{"compound": "BiLiSe", "space_group": "P21/m", "method": "DFT (r2SCAN)", "volume [Å³ per atom]": 27.4}
{"compound": "Cu2MgSe2", "space_group": "R-3m", "method": "DFT-PBEsol", "volume [Å³ per atom]": 17.6}
{"compound": "As4BiPY6", "space_group": "C2/m", "method": "DFT (r2SCAN)", "volume [Å³ per atom]": 25.5}
{"compound": "SSe8Sr10Te", "space_group": "Cmmm", "method": "MACE-MPA-0 (machine-learned potential)", "volume [Å³ per atom]": 31.6}
{"compound": "Cu2PdPt", "space_group": "Fm-3m", "method": "DFT-PBEsol", "volume [Å³ per atom]": 13.1}
{"compound": "Cs2H6Pd", "space_group": "Fm-3m", "method": "hybrid DFT (HSE06)", "volume [Å³ per atom]": 20.5}
{"compound": "AsC2Mo6P", "space_group": "Amm2", "method": "DFT (r2SCAN)", "volume [Å³ per atom]": 13.2}
{"compound": "NaCl-type AmP", "method": "DFT (LDA)", "volume [Å³ per atom]": 21.6, "experiment": "volume = 23.29 Å³/atom (diffraction)"}